Computed values

We ran LDA on cubic perovskite KTaO3 (biaxial ε∥ = -3.6%, (001) plane) and found that its strain energy per atom is 64.42 meV per atom and its average in-plane normal stress (+ tensile, − compressive) is -24.65 GPa.
We ran GGA-PBEsol on MgS (space group P63mc) and found that its cell volume per atom is 22.5 Å³/atom. Experiment gives MgS (Fm-3m) a volume of 17.61 Å³/atom (diffraction).
We ran GGA-PBE on AlB5P6 (space group Cm) and found that its cell volume per atom is 13.1 Å³/atom.
We ran PET-MAD-S 1.6+D3(BJ) (machine-learned potential) on In3Ga2AlP6 (space group P3m1) (+2.4% biaxial strain in the (0001) plane) and found that its strain energy per atom is 12.19 meV per atom and its average in-plane normal stress (+ tensile, − compressive) is 3.500 GPa.
We ran GGA-PBEsol on a freestanding sheet of CoC2N2S2 (in-plane uniaxial ε = +6%, ⊥ shortest lattice translation) and found that its magnetic moment per atom is 0.14 μ_B/atom.
We ran r2SCAN+D3(BJ) on PbHgS2 (space group P3m1) and found that its c-axis length is 15.31 angstrom, its theoretical density is 6.731 g/cm³ and its average nearest-neighbor distance is 2.585 angstrom.
When L12 LuGa3 is calculated with LDA, the average DOS within approximately ±0.2 eV of the Fermi level is 0.374 states/eV per atom and the mean Fermi speed is 7.769 10⁵ m/s.
We ran GGA-PBEsol on PtRu3 (space group R-3m) (on the lattice of PtNi3) and found that its average nearest-neighbor distance is 2.506 angstrom and its average of the 12 shortest interatomic distances from the Ru site is 2.556 angstrom.
When TiNbCoAl3 (space group Amm2) is calculated with GGA-PBE, the magnetic moment per atom is 0.14 μ_B/atom.
We ran WC on GaFeO3 (space group R-3) (remark: doubtful: it includes the strain energy of another functional's geometry) and found that its formation enthalpy is -1.51 eV atom⁻¹.
We ran AM05 on gamma-Ni2SiO4 (biaxial ε∥ = +2.4%, (111) plane) and found that its magnetic moment per atom is 0.57 μ_B/atom.
When InN (biaxial ε∥ = -0.75%, (0001) plane) is calculated with PET-OMAD-S (machine-learned potential) (remark: without LO-TO splitting), the ω_max(Γ) is 563 cm⁻¹. In the lab, InN (F-43m) shows a highest zone-centre phonon of 457 cm⁻¹ (film, Raman scattering).
We ran GGA-PBEsol on α-quartz GeO2 (space group P3221) and found that its lowest zone-centre optic mode frequency (negative when imaginary) is 118.3 cm⁻¹, its one-third of the trace of the high-frequency dielectric tensor is 3.176, its mean long-wavelength refractive index is 1.782 and its ne − no is 0.033. As measured, GeO2 (P3221) has a refractive index of 1.735 (quartz) and a size of the birefringence of 0.04 (hexagonal). As measured, GeO2 (P42/mnm) has an electronic permittivity of 4.1 (in the basal plane).
We ran MACE-MPA-0+D3(BJ) (machine-learned potential) on NaLiTaNbS6 (space group R3) and found that its cell volume per atom is 19.8 Å³/atom.
When antifluorite Be2C ([110] axis strained uniaxially by +3%) is calculated with GGA-PBEsol, the cell volume per atom is 6.9 Å³/atom. As measured, unstrained Be2C (Fm-3m) has a volume of 6.77 Å³/atom (diffraction).
We ran LDA on Sn2S3Se (space group Imm2) (-2.4% uniaxial strain along [100]) (remark: doubtful) and found that its hole effective mass (harmonic mean over directions) is 0.459 m_e.
When Pb2SnS2Te (space group Immm) (biaxial ε∥ = -3%, (001) plane) is calculated with PET-OMat-S (machine-learned potential), the strain energy per atom is 12.77 meV per atom and the average in-plane normal stress (+ tensile, − compressive) is -2.384 GPa.
We ran RPBE on B2 RhAl and found that its formation enthalpy is -1.07 eV atom⁻¹. In the lab, RhAl (Pm-3m) shows a formation enthalpy of -212.7 kJ/mol (powder, direct synthesis calorimetry).
We ran MACE-MPA-0 (machine-learned potential) on Ca2FeSnO6 (space group P4/mmm) (remark: without LO-TO splitting) and found that its ω_max(Γ) is 774 cm⁻¹.
When LaFe3Sn2 (space group P6/mmm) (biaxial ε∥ = +0.8%, (0001) plane) is calculated with GGA-PBE, the average DOS within approximately ±0.2 eV of the Fermi level is 0.991 states/eV per atom, the spin polarisation near the Fermi level is -19.39 %, the maximum local spin moment is 2.361 μ_B, the strain energy per atom is 1.217 meV per atom and the average in-plane normal stress (+ tensile, − compressive) is 1.402 GPa.
We ran vdW-DF-cx on WCr3O12 (space group Pm) and found that its calculated direct gap Eg,dir is 1.381 eV.
We ran r²SCAN on Ge2Bi2O5 (space group P-3m1) and found that its average DOS within approximately ±0.2 eV of the Fermi level is 0.073 states/eV per atom.
When Sr4V6WO16 (space group I-43m) is calculated with PBE+U, the maximum local spin moment is 1.900 μ_B.
When InTe (space group P-6m2) is calculated with GW (G0W0@PBE), the calculated direct gap Eg,dir is 0.703 eV. Measurements on InTe (tetragonal TlSe-type, I4/mcm) find a band gap of 0.4 eV (77 K, scanning tunnelling spectroscopy).